{"formula": "InTc2Zr3", "sg": "P4/mmm, No. 123", "xc": "r²SCAN+rVV10", "rigidity modulus [GPa]": 62, "Young's modulus [GPa]": 162}
{"formula": "BaNd2CoO5", "sg": "Immm", "xc": "HSE", "remark": "4f moments left out", "highest magnetic moment on any atom [μ_B]": 2.49, "magnetization [T]": 0.00, "experiment": "ordered moment = 3.08 μB (for Co, 1.5 K, neutron powder diffraction)"}
{"formula": "ZnPd4Si", "sg": "Pnma, No. 62", "case": "(111)-oriented surface", "xc": "RPBE", "electron work function [eV]": 4.40}
{"formula": "AgMg2InSe4", "sg": "Pmn21", "case": "(010) surface", "xc": "r²SCAN", "surface energy [J/m²]": 0.42}
{"formula": "YPd2In2", "sg": "P21/m", "case": "(10-1) surface", "xc": "r²SCAN", "electron work function [eV]": 4.32}
{"formula": "Ce2SeS", "sg": "P4/mmm, No. 123", "case": "(110)-oriented surface", "xc": "r²SCAN+rVV10", "electron work function [eV]": 2.36}
{"formula": "Co7Fe", "sg": "Fm-3m, No. 225", "case": "(211)-oriented surface", "xc": "r²SCAN", "surface energy [J/m²]": 2.71}
{"formula": "ZnPtBa", "sg": "P63/mmc, No. 194", "case": "(11-24)-oriented surface", "xc": "r²SCAN", "surface energy [J/m²]": 0.67}
{"formula": "Al7Cu24Ge", "sg": "Imm2, No. 44", "xc": "r²SCAN", "mass per unit volume [g/cc]": 7.67, "energy relative to competing phases [meV atom⁻¹]": 5, "E_coh [eV per atom]": 4.00, "density of states at the Fermi level [per eV per atom]": 0.30}
{"formula": "Zn4CdTe5", "sg": "P3m1, No. 156", "xc": "r²SCAN+rVV10", "net magnetic moment μ [μB per atom]": 0.00}
{"formula": "MgCdO2", "sg": "P3m1", "xc": "r²SCAN", "r2SCAN electronic dielectric constant": 3.92}
{"formula": "BaTi6O13", "sg": "P-1", "xc": "evGW0 from r²SCAN", "lowest direct quasiparticle bandgap at the evGW₀ level [eV]": 4.92}
{"formula": "ZrSnO4", "sg": "P2/c", "case": "(11-1) surface", "xc": "r²SCAN", "IP [eV]": 7.20}
{"formula": "AlPd5P", "sg": "P4/mmm, No. 123", "xc": "r²SCAN", "bulk modulus B [GPa]": 185}
{"formula": "NiMn2", "sg": "I4/mmm, No. 139", "case": "(101)-oriented surface", "xc": "r²SCAN", "electron work function [eV]": 3.57}
{"formula": "TaAlO3", "sg": "C2/m, No. 12", "xc": "r²SCAN", "V/N [Å³ per atom]": 17.1}
{"formula": "Sb8Te3", "sg": "R-3m, No. 166", "xc": "HSE", "theoretical bandgap [eV]": 0.00}
{"formula": "Zn2HgMgS4", "sg": "I-42m, No. 121", "xc": "HSE", "theoretical smallest valence-to-conduction band separation at the same k-point [eV]": 2.73}
{"formula": "Sn4CaTe5", "sg": "I4/mmm, No. 139", "xc": "r²SCAN", "V/N [Å³ per atom]": 32.6}
{"formula": "Nb4B3C2", "sg": "Cmcm, No. 63", "xc": "r²SCAN", "mass per unit volume [g/cc]": 7.42, "E_coh [eV per atom]": 7.38, "density of states at the Fermi level [per eV per atom]": 0.182}
{"formula": "MgS2O7", "sg": "P212121", "xc": "r²SCAN", "V/N [Å³ per atom]": 13.2}
{"formula": "SnIrSe", "sg": "P21", "case": "(010) surface", "xc": "r²SCAN", "remark": "may be polar", "surface energy [J/m²]": 1.21}
{"formula": "InTi7N8", "sg": "Fm-3m", "xc": "r²SCAN", "ΔEf [eV per atom]": -1.56}
{"formula": "Ni3Ca2O8", "sg": "C2/m, No. 12", "case": "element: O, face: (1 0 0)", "xc": "r²SCAN+U", "O vacancy formation energy E_vac at the surface [eV]": 0.30}
{"formula": "GeTe2O6", "sg": "P21/c, No. 14", "xc": "r²SCAN+rVV10", "bulk modulus B [GPa]": 42}
{"formula": "La5C2Br9", "sg": "P-1, No. 2", "xc": "r²SCAN", "bulk modulus B [GPa]": 31}
{"formula": "Hg4Te3Se", "sg": "I-42m, No. 121", "case": "(001)-oriented surface", "xc": "r²SCAN+rVV10", "surface energy [J/m²]": 0.24}
{"formula": "Ba6Al2O8(O2)", "sg": "I4/m", "xc": "r²SCAN", "rigidity modulus [GPa]": 15, "Young's modulus [GPa]": 43}
{"formula": "V54Li", "sg": "P4/mmm, No. 123", "case": "no spin", "xc": "r²SCAN", "V/N [Å³ per atom]": 13.3}
{"formula": "Ni", "sg": "Fm-3m", "case": "(111) surface", "xc": "r²SCAN", "non-dissociative H2 adsorption energy with the r2SCAN functional [eV]": -0.23}
{"formula": "Al2MnHg4Te8", "sg": "I-4m2, No. 119", "xc": "r²SCAN+rVV10", "degree of elongation of the equilibrium particle shape": 1, "flatness of the Wulff polyhedron": 1.012, "largest {hkl} Wulff area fraction [%]": 39, "weighted surface energy of the Wulff shape [J/m²]": 0.34, "E_f of a 5 nm nanoparticle [eV per atom]": -0.254, "particle sphericity from the Wulff construction": 0.93}
{"formula": "NiZnBi", "sg": "F-43m", "xc": "r²SCAN", "V/N [Å³ per atom]": 18.6}